Calculated properties

1. ScCoSn₄ (No. 69), iron substituting for cobalt, 1 in 4: r2SCAN+rVV10 (remark: doubtful) electron spin polarization in an energy window around EF 0.34 %, total spin magnetic moment of the cell 0.901 Bohr magnetons, highest spin moment of any atom 2.268 Bohr magnetons
2. GaInAs2 (Pmc21), (110) surface, 3.6 Å film: r2SCAN CBM depth below vacuum 3.50 eV
3. MgAuSb (I-4m2), neutral Mg vacancy, under -2% of biaxial strain in the (001) plane, 24-atom cell: HSE12 density of states within about 0.4 eV of the Fermi energy 0.135 states/eV per atom
4. TiSiO₄ (titanium orthosilicate) (No. 186), (101̄0) facet, 4.8 Å film: LDA CBM depth below vacuum 5.78 eV
5. Cu2NiSnO4 (P2/m), neutral Ni vacancy, 32-atom cell: HSE06 calculated widest band gap in the vicinity of the Fermi level 0.942 eV, calculated occupied-unoccupied gap 0.000 eV, total spin magnetic moment of the cell 4 Bohr magnetons, highest spin moment of any atom 1.733 Bohr magnetons
6. BiInNi2O6 (R3), Mg substituting for Bi, 1 in 4: PBEsol+DMFT largest screened d-shell local moment in the paramagnetic phase 1.656 Bohr magnetons, largest instantaneous d-electron local moment 1.787 Bohr magnetons
7. Ti₃SiGe₅ (No. 5): r2SCAN-L (remark: doubtful: it includes the strain energy of another functional's geometry) mixing enthalpy with respect to P6222 TiSi₂ and P6222 TiGe₂ 12.02 meV/atom
8. Ni₅Ag₃ (No. 65): N12 density of states within about 0.4 eV of the Fermi energy 1.470 states/eV per atom, electron spin polarization in an energy window around EF -37.50 %, highest spin moment of any atom 0.409 Bohr magnetons
9. Sr₂Zn₄GeSi₃ (No. 115): HSE06 density of states within about 0.4 eV of the Fermi energy 0.165 states/eV per atom
10. Na2LiRhH6 (P-3m1), neutral Li interstitial, 60-atom cell, from the pure elements: rev-vdW-DF2 (remark: doubtful: it includes the strain energy of another functional's geometry) energy of formation 0.24 eV
11. CuCoS₂, thin (112̄0)-oriented layer, about 12 Å thick (on the ordered crystal's own axes): HSE06 calculated direct band gap 1.471 eV
12. Sc₄MoAl₃ (No. 139), neutral missing scandium atom, 32-atom cell, from the pure elements: SevenNet-l3i5 (machine-learned potential) energy of formation 1.32 eV
13. Fe₃Co₂Ni (No. 156), (112̄0) facet, 6.1 Å film: r2SCAN (remark: not the ground state) density of states within about 0.2 eV of the Fermi energy 0.702 states/eV per atom, electron spin polarization in an energy window around EF -60.85 %, highest spin moment of any atom 3.223 Bohr magnetons
14. SrCaPdNiAs4 (P1): LDA (remark: doubtful: it includes the strain energy of another functional's geometry) mixing enthalpy with respect to Amm2 Sr₂PdNiAs₄ and Amm2 Ca₂PdNiAs₄ 3.250 meV/atom
15. Cs₃Bi₂Cl₉ (cesium nonachlorodibismuthate) (No. 150), antimony substituting for bismuth, 1 in 4: HISS calculated widest band gap in the vicinity of the Fermi level 4.164 eV, calculated occupied-unoccupied gap 4.164 eV [experiment: undoped Cs3Bi2Cl9 (Pnma): optical gap 3.02 eV (UV-vis absorption)]
16. ZnAlSiN₃ (No. 1), lead substituting for aluminum, 1 in 6: PBEsol (remark: doubtful: it relaxed to a cell whose proportions differ from the given one's by over 8%) substitution energy 6.61 eV